DFT results

According to PBEsol, PdRhAs (#216) has a mean atomic volume of 15.7 Å^3/atom.
According to HSE12s, Sn₂Mo₂LaC (#123) has a mean atomic volume of 19.1 Å^3/atom.
At the r2SCAN level, AlCu₂BS₄ (#82) (+0.8% biaxial strain in the (001) plane) shows a mean atomic volume of 16.3 Å^3/atom.
According to SevenNet-0 (machine-learned potential), BaCa4O5 (C2/m) has a mean atomic volume of 15.8 Å^3/atom.
According to vdW-DF-cx, TiZrHfSe₆ (#149) (at 2 GPa) has a mean atomic volume of 22.1 Å^3/atom.
At the SevenNet-l3i5 (machine-learned potential) level, SnNi₂Gd₂ (#71) shows a mean atomic volume of 20.4 Å^3/atom.
At the LDA level, BaRuIrGe2 (I-4m2) shows a mean atomic volume of 19.8 Å^3/atom.
At the HSE12s level, WAsO₄ (#38) shows a mean atomic volume of 15.4 Å^3/atom.
According to r2SCAN, Al₃BSb₃As (#38) has a mean atomic volume of 24.9 Å^3/atom.
At the r2SCAN+SOC level, Cu₄AuHf (#216) (+2% biaxial strain in the (001) plane) shows a mean atomic volume of 13.9 Å^3/atom.
At the MACE-MPA-0 (machine-learned potential) level, Ru₄NbHfTi₂ (#123) shows a mean atomic volume of 15.5 Å^3/atom.
According to LDA, Tl₂MgCaCl₆ (#148) has a mean atomic volume of 25.0 Å^3/atom.
According to r2SCAN, Ni₃Ir₃CrV (#187) has a mean atomic volume of 12.6 Å^3/atom.
According to HSE06, InAuSn (I4/mmm) has a mean atomic volume of 23.4 Å^3/atom.
In experiments on Pd2Si (P-62m), the volume is 13.94 Å³/atom (diffraction). At the PBEsol level, Pd₂Si (#189) shows a mean atomic volume of 13.9 Å^3/atom.
At the CAM-B3LYP level, GaNaTe₂ (#140) shows a mean atomic volume of 30.1 Å^3/atom.
According to r2SCAN+SOC, In₄AgAu (#123) has a mean atomic volume of 23.7 Å^3/atom.
According to LDA, Hf2GeN4 (I-42d) (-1.2% uniaxial strain along [001]) has a mean atomic volume of 12.2 Å^3/atom.
At the HSE06 level, Ga₄In₂AuAgLa₂ (#5) shows a mean atomic volume of 22.3 Å^3/atom.
At the BEEF-vdW level, Mo3S3Se2Te (P3m1) (+1.6% uniaxial strain along [1-100]) shows a mean atomic volume of 21.8 Å^3/atom.
According to HSE06, InPdCa₂N (#123) has a mean atomic volume of 20.0 Å^3/atom.
At the HSE06+D3 level, HfMo2O8 (P-3m1) shows a mean atomic volume of 16.3 Å^3/atom.
According to mBEEF, CuPtLa₂ (#38) (-2.4% biaxial strain in the (100) plane) has a mean atomic volume of 24.3 Å^3/atom.
At the SevenNet-0 (machine-learned potential) level, RhNaF₆ (#148) (remark: doubtful: it relaxed to a cell whose proportions differ from the given one's by over 8%) shows a mean atomic volume of 15.8 Å^3/atom.